- β-oxygen, +2% biaxial strain in the (0001) plane: SevenNet-0+D3(BJ) (machine-learned potential) (remark: doubtful: it relaxed to a cell whose proportions differ from the given one's by over 8%) atomic volume 20.1 Å³/atom
- Cs2BaSrTe2F2 (P4mm), at 3 GPa: DFT (PBEsol) atomic volume 28.8 Å³/atom
- Fe2S3N (Pm): DFT (PBEsol) atomic volume 11.6 Å³/atom
- La3NbO7 (Cmcm): DFT (PBEsol) lowest zone-centre optic mode frequency (negative when imaginary) -47.51 cm⁻¹, average ε∞ 5.155, orientationally averaged refractive index in the long-wavelength limit 2.270
- Ni5GaP (P4/mmm), +2% biaxial strain in the (100) plane, other dimensions held: PET-OMAD-S (machine-learned potential) energy difference ΔE with respect to the unstrained lattice 11.37 meV per atom, mean in-plane stress σ∥ (positive = tensile) 7.813 GPa
- CsCdCoH6 (P312): DFT (LDA) (remark: doubtful: it includes the strain energy of another functional's geometry) enthalpy of formation -0.30 eV per atom
- C14H14N4O6 (P-1), -1.2% uniaxial strain along [010]: HSE06+D3 unit-cell edge length a 3.779 angstrom, cell parameter along the b axis 7.338 angstrom, length of lattice vector c 12.38 angstrom, density ρ 1.633 g/cm³, average nearest-neighbour interatomic distance 1.134 angstrom, smallest first-neighbour distance of oxygen 1.240 angstrom [expt.: C14H14N4O6 (P-1): a = 3.671, b = 7.603, c = 12.478 Å (single crystal, 100 K, single-crystal X-ray diffraction, on the paper's own axes)]
- MoCr4Zn (F-43m): DFT (r2SCAN) enthalpy of formation 0.30 eV per atom
- Sc2Ru3Co (R-3m): DFT (LDA) (remark: without LO-TO splitting) top zone-centre optical mode 325 cm⁻¹
- RbYO2 (R-3m): optB88-vdW theoretical minimum direct band gap 3.740 eV
- Sr2Pd2TeSeO12 (C2): DFT (PBEsol) (remark: without LO-TO splitting) top zone-centre optical mode 668 cm⁻¹
- KCu4S3 (P4/mmm), +2% biaxial strain in the (001) plane, other dimensions held: DFT (r2SCAN) average nearest-neighbour interatomic distance 2.463 angstrom, smallest first-neighbour distance of copper 2.306 angstrom, longest Cu–X distance (X = first-shell neighbor) 2.931 angstrom
- In3Al2BAs6 (P3m1): GFN1-xTB (tight binding) atomic volume 22.8 Å³/atom
- MoPt3Si5 (P3m1): PBEsol+DMFT largest paramagnetic-state d-shell local moment at long times 0.342 μ_B, instantaneous d-shell moment (maximum over sites) 1.847 μ_B, ratio of the quasiparticle effective mass to the band mass 1.137
- CdClI (P-1), Cm order with 58% unlike pairs: DD-r²SCANH theoretical band-gap energy 4.30 eV
- W2Mo2Se3Te5 (P3m1), -1.5% biaxial strain in the (0001) plane: rev-vdW-DF2 energy difference ΔE with respect to the unstrained lattice 6.077 meV per atom, mean in-plane stress σ∥ (positive = tensile) -2.769 GPa
- PuRh3 (Pm-3m): hybrid DFT (HSE06) (remark: doubtful: the cells may be in different spin or electronic states, so their differences needn't come from the stated change) atomic volume 15.7 Å³/atom [expt.: volume = 16.51 Å³/atom (diffraction)]
- La8P3NS3 (R-3m): MS-PBEl (remark: doubtful: it includes the strain energy of another functional's geometry) enthalpy of formation -1.68 eV per atom
- CaPt2GaPb (P4/nmm): SOGGA theoretical band-gap energy 0.00 eV
- K2TaBr6 (Fm-3m), +1.5% biaxial strain in the (001) plane: PET-MAD-S 1.6 (machine-learned potential) atomic volume 32.1 Å³/atom
- Cr2Ni2AgAu3 (Fmmm): hybrid DFT (HSE06) (remark: doubtful) enthalpy of formation -0.07 eV per atom
- tetragonal zircon BiVO4 (I41/amd), -0.8% biaxial strain in the (100) plane: hybrid DFT (HSE06) theoretical band-gap energy 3.81 eV
- CoRuAg16 (C2/m): DFT (r2SCAN) (remark: doubtful: it includes the strain energy of another functional's geometry) enthalpy of formation 0.18 eV per atom
- Co6NiSn2Si2 (P3m1): SevenNet-l3i5 (machine-learned potential) lowest zone-centre optic mode frequency (negative when imaginary) 58.77 cm⁻¹
- Co2HfZr2S8 (C2/m), on the lattice of Mn2HfZr2S8: PBEsol+SOC theoretical band-gap energy 0.00 eV
- LaTiCu2Ni2 (P-3m1): hybrid DFT (HSE06) density of states N(E) averaged over approximately EF ± 0.2 eV 0.440 states/eV per atom
- RuNiAl2 (P4/mmm): DFT (PBEsol) density of states N(E) averaged over approximately EF ± 0.2 eV 0.255 states/eV per atom, average electron speed at the Fermi level 5.862 10⁵ m/s
- Sr4PdCuZn2 (P-6): DFT (r2SCAN) atomic volume 33.1 Å³/atom
- La2MoO6 (I-42m), at 12 GPa: hybrid DFT (HSE06) theoretical band-gap energy 4.82 eV [expt.: La2MoO6 (I-42m) at ambient pressure: band gap = 3.65 eV (powder, absorption edge from reflection spectrum)]
- Au7Al3 (C2/m): EAM (force field) (remark: doubtful: it relaxed to a cell whose proportions differ from the given one's by over 8%) bulk modulus B 129 GPa
- K2ZrPoO6 (Fm-3m): SCAN (remark: doubtful) directionally averaged hole effective mass (harmonic mean) 1.468 m_0
- Ta6FeP2 (P-62m): DFT (r2SCAN) atomic volume 15.6 Å³/atom